* monoclinic SbSI in C2/m, Te substitutional on I, 1 out of 12: LDA (remark: doubtful) total magnetization of the cell 0.493 Bohr magnetons, largest on-site spin moment 0.281 Bohr magnetons
* hexagonal Hf3InN2 in P63/mmc, Al substitutional on In, 1 out of 6: HSE06 electronic DOS in a window of about ±0.4 eV centered on the Fermi energy 0.334 states/eV per atom
* tetragonal MgSc2Sn in P4/mmm, Sb substitutional on Sn, 1 out of 8: PBEsol electronic DOS in a window of about ±0.4 eV centered on the Fermi energy 0.974 states/eV per atom
* hexagonal ordered SrAuP0.5As0.5 in P-6m2, (11-20) facet, 4.4-Å-thick slab: r2SCAN+SOC conduction band minimum below the vacuum level 2.78 eV
* monoclinic Cu2GeTe3 in Cm, vanadium substitutional on Ge, 1 out of 5: PBEsol spin polarization near the Fermi level 8.86 %, total magnetization of the cell 1.525 Bohr magnetons, largest on-site spin moment 1.591 Bohr magnetons
* trigonal Pd6S in P-31c, Sn substitutional on Pd, 1 out of 36: PBEsol substitution energy -1.09 eV
* cubic TiNiZnIn in F-43m, (110) facet, 6.6-Å-thick slab: r²SCAN average distance from each atom to its closest neighbor 2.605 Å, film thickness measured between the outermost atomic centers 5.212 Å, shortest interatomic distance 2.493 Å
* monoclinic ordered Ga0.5Al0.5P0.5Sb0.5 in Cm, (010) facet, 8.2-Å-thick slab: HSE06 surface energy σ 0.54 J/m^2
* hcp Ni in P63/mmc, Ir at a substitutional site, doped with 6.25% iridium: PBEsol electronic DOS in a window of about ±0.4 eV centered on the Fermi energy 1.628 states/eV per atom, spin polarization near the Fermi level -57.24 %, total magnetization of the cell 9.966 Bohr magnetons, largest on-site spin moment 0.712 Bohr magnetons
* monoclinic CsTaAs2O8 in C2/m: SevenNet-l3i5 (machine-learned potential) V/N 19.1 Å³/atom
* hexagonal NbAg2 in P6/mmm: vdW-DF-C09 electronic DOS in a window of about ±0.4 eV centered on the Fermi energy 0.430 states/eV per atom
* tetragonal UPTe in I4/mmm: HSE06 (remark: doubtful: it includes the strain energy of another functional's geometry) E_form -1.06 eV atom⁻¹
* monoclinic Cs4RhO4 in C2/m, (010) facet, 9.9-Å-thick slab: r2SCAN+D3(BJ)-ATM calculated band gap 0.67 eV
* hexagonal CaIn3 in P63/mmc: r²SCAN electronic DOS in a window of about ±0.4 eV centered on the Fermi energy 0.477 states/eV per atom
* monoclinic La3AgO6 in P2/m, Se substitutional on O (next to 4 La), doped with 8.33% selenium: RS-DDH calculated largest energy gap near the Fermi level 2.001 eV, calculated HOMO-LUMO gap 1.400 eV
* wurtzite-stannite Cu2HgSiS4: r²SCAN lattice constant a 7.610 Å, b 6.448 Å, c-axis lattice parameter 6.265 Å [expt.: a = 7.592, b = 6.484, c = 6.269 Å (cell quoted from ICSD entry 627928, on the paper's own axes)]
* rhombohedral MgPt2Zn2Ga2 in R-3m, neutral vacant Ga site, supercell of 28 atoms: PBEsol electronic DOS in a window of about ±0.4 eV centered on the Fermi energy 0.312 states/eV per atom
* hexagonal YNi3AlB in P6/mmm, neutral Al on the Y site (next to 6 B, 12 Ni and 2 Y), 36-atom supercell, elemental reference states: HSE06 (remark: doubtful: it includes the strain energy of another functional's geometry) formation enthalpy 1.23 eV
* orthorhombic CsB2TaO6 in Pmn21, Nb substitutional on Ta, 1 out of 4: PBEsol substitution energy 0.72 eV
* Pd2Bi in P-62m, Ni substituting for Pd (13-fold site), 1 in 18: HSE06 substitution energy 1.20 eV
* TiV3In2C2 in P3m1, neutral In-on-Ti antisite, 32-atom cell, from the pure elements: PET-MAD-S 1.6 (machine-learned potential) formation enthalpy 3.87 eV
* Ni5Si in P-62m, (10-10) surface, 11.0 Å film: r2SCAN+rVV10 vacuum work function 4.68 eV
* rhombohedral HfNiSi in R-3m, (10-11) facet, 7.0-Å-thick slab: HSE06 vacuum work function 3.98 eV
* tetragonal HgTlCl in P4/nmm, (100) facet, 8.7-Å-thick slab: WC conduction band minimum below the vacuum level 3.73 eV